Calculated properties

Compound	Space group	System	measured	Method	Result
Sc2TeSe2	Immm	-	-	HSE06	calculated VBM–CBM gap 1.37 eV
Fe7Ni2	P-3m1	interstitial He	-	r2SCAN	binding energy of a single interstitial He atom -4.65 eV; ΔV_rel(He_i) 7.8 Å³; M_tot(host cell + one He atom) − M_tot(host cell) -0.21 Bohr magnetons
Cu2Y5Te2	Cmce, #64	-	-	r2SCAN+rVV10	net spin moment 0.08 μ_B/atom
corundum-type Ta2Mg4O9	P-3c1, #165	silver interstitial	-	the study of a defect (r2SCAN, against HSE06's band edges, with one trapped carrier's self-interaction removed)	defect formation energy at mid-gap under the most favorable growth conditions 3.94 eV; mid-gap formation enthalpy ΔHf of the Ag interstitial (Δμ_Ag = 0 relative to the element) 3.94 eV
Sc2Se3	Fddd	-	band gap 2.13 eV	r2SCANh	calculated VBM–CBM gap 1.52 eV
V3B2	P4/mbm, #127	-	volume 10.02 Å³/atom (diffraction)	PBEsol	volume 9.6 Å^3/atom
MoHf5N6	C2/m, #12	-	-	r2SCAN	D_calc 13.04 g/cm^3; ΔE vs. competing phases 105 meV atom⁻¹; atomisation energy per atom 7.16 eV per atom; electronic density of states at the Fermi level N(EF) 0.37 per eV per atom
Al2FeZr6	P-62m, #189	-	volume 20.29 Å³/atom (diffraction)	r2SCAN+rVV10	volume 20.1 Å^3/atom
AlNbIr2	Fm-3m, #225	(111) facet	-	r2SCAN	surface energy γ 1.30 J/m²
Fe3MnZr2	R-3m, #166	-	-	r2SCAN	E_f -0.19 eV per atom
SnAlZr4C2	P-6m2, #187	-	-	r2SCAN	shear modulus G 95 GPa; Young's modulus E 231 GPa
Bi2CdBa	I4/mmm, #139	-	density 8.27 g/cm³ (SrZnBi2 type, single crystal, X-ray density, X-ray diffraction)	r2SCAN+rVV10	D_calc 8.29 g/cm^3; ΔE vs. competing phases -16 meV atom⁻¹; atomisation energy per atom 2.83 eV per atom; electronic density of states at the Fermi level N(EF) 0.16 per eV per atom
MnBaB2O5	P21/c, #14	-	-	r2SCAN+U	bulk modulus B 77 GPa
CrBiCa2O6	P21/c, #14	-	-	r2SCAN+rVV10	largest atom-resolved magnetic moment 2.34 Bohr magnetons; volume magnetization μ0M 0.00 T; energy change from FM to the most stable non-FM ordering -7 meV per magnetic atom
Zn3BeTe4	I-42m	elements: Be and Zn	-	r2SCAN	minimum Be/Zn site-exchange energy 0.05 eV
In3LiAs2S2	P-4m2, #115	(114) facet	-	r2SCAN	surface energy γ 0.53 J/m²